PET-OMAD-S (machine-learned potential) run on hcp lead (P6₃/mmc, hexagonal) finished: cell volume per atom = 30.0 A^3/atom [observed: volume = 29.31 Å³/atom (diffraction)]
mBJ run on As2 Mg1 O8 Si1 (Amm2, orthorhombic) finished: electron effective mass = 0.51 m0
EAM (force field) run on Ta2Mo (P-3m1) finished: stiffness matrix element C44 = 78.22 GPa, Poisson's ratio (Voigt–Reuss–Hill average) = 0.325, longitudinal wave velocity of the polycrystalline aggregate = 4.748 km/s, transverse acoustic velocity v_T in polycrystalline form = 2.418 km/s, θ_D from the mean sound velocity = 313.0 K
SevenNet-0 (machine-learned potential) run on wurtzite mercury selenide (P6₃mc, hexagonal), at the lattice parameters of CdSe (remark: without LO-TO splitting) finished: maximum zone-center phonon frequency (no LO-TO splitting) = 166 cm-1 [observed: unstrained HgSe (F-43m): highest zone-centre phonon = 133 cm⁻¹ (90 K, Raman scattering)]
BLYP run on Li₄Na₂HgPb intermetallic (P4/mmm, tetragonal) finished: cell volume per atom = 21.4 A^3/atom
DFT (PBE) run on TiGeSi4N8 (Pm) (remark: doubtful: it includes the strain energy of another functional's geometry) finished: formation energy = -0.88 eV atom⁻¹
optB88-vdW run on NbAs (I41md) finished: cell volume per atom = 18.0 A^3/atom [observed: volume = 17.39 Å³/atom (diffraction)]
MACE-MPA-0+D3(BJ) (machine-learned potential) run on HfPtS4 (P2/m) (remark: without LO-TO splitting) finished: maximum zone-center phonon frequency (no LO-TO splitting) = 340 cm-1
DFT (PBEsol) run on sodium lithium molybdenum oxide NaLiMo₂O₄ (C2/m, monoclinic), ε_biax = +1.6% in the (100) plane, all other strains zero finished: energy relative to the unstrained structure = 6.778 meV atom⁻¹, ⟨σ_∥⟩ (tension positive) = 7.191 GPa
DFT (PBE) run on Mn₃Co₃Sn₂ intermetallic (P4mm, tetragonal) (remark: not the ground state) finished: density of states within about 0.2 eV of the Fermi energy = 1.107 states/eV per atom, spin polarization near the Fermi level = -37.49 %, maximum atom-resolved spin moment = 2.670 Bohr magnetons
rigid-ion Morse (force field) run on Ba3SnTi2O9 (P4/mmm), -1.6% uniaxial strain along [001] finished: energy relative to the unstrained structure = 1.852 meV atom⁻¹, uniaxial normal stress (compression negative) = -2.849 GPa
DFT (PBE) run on Ta6TiSiC4 (P-6m2) finished: cell volume per atom = 13.4 A^3/atom
vdW-DF-cx run on tin platinum selenide SnPtSe₄ (P3̄m1, trigonal), +1.5% (0001) biaxial strain finished: cell volume per atom = 23.5 A^3/atom
r2SCAN+SOC run on AuSi4 (Ccce), at 5 GPa finished: density of states at the Fermi level = 0.378 states/eV per atom
r2SCAN meta-GGA run on Ga2Al3As5 (I-4m2), at 6 GPa finished: m_h* (harmonic average over directions) = 0.236 m0
DFT (PBEsol) run on hafnium zirconium titanium oxide Hf₂ZrTiO₈ (P4̄2m, tetragonal), uniaxial strain ∥ [100]: +1.5%, transverse dimensions constant finished: theoretical minimum vertical band gap = 3.384 eV